Simulation summary

crystal; space group; system; theory; remark; calculated smallest direct gap [eV]; expt.
TlMgCsCl6(11-20) surface; P312; 6.6 Å thick film; DFT-HSE06; -; 3.319; -
yttrium fluoroselenide(11-20) surface; P6_3/mmc; 7.9 Å thick film; DFT-HSE06; -; 3.061; -
UCdO4; Cmmm; (010) surface, 7.1 Å film; HSEsol; -; 3.772; -
K2ThAu2Te4; C2/m; (100) surface, 8.1 Å film; DFT-HSE06; -; 1.081; -
Ag2BaSiS2Te2(100) surface; C2; 17.8 Å thick film; HSE12s; doubtful: the cells may differ in a second way, such as a distortion that only some of them made, so their differences needn't come from the stated change; 1.921; -
yttrium zirconate; C2/m; -; r²SCAN+D3(BJ)-ATM; -; 4.986; -
AlGa2P2Sb(010) surface; Cm; 6.0 Å thick film; GW (G₀W₀@r²SCAN); -; 1.745; -
MgCuAs; P3m1; (11-20) surface, 4.1 Å film; DFT-HSE06; -; 1.436; -
TcSrO3; -; (110) slab, approximately 10 Å thick, indexed in the ordered unit cell, with Se on the outermost O sites; HSEsol; -; 1.234; -
RhGaSe3; P21/m; sheet, 2 layers; r²SCAN+D3(BJ); -; 1.029; -
lutetium pyrosilicate; P2_1/c; -; DFT-HSE06; -; 6.672; Lu2Si2O7 (C2/m): optical gap 7.15 eV (10 K, exciton peak in synchrotron VUV luminescence excitation)
Sr2BiI; -; (11-20) film, about 10 Å thick (on the ordered crystal's own axes), with Sb for the outermost Bi; DFT-PBEsol; -; 0.961; -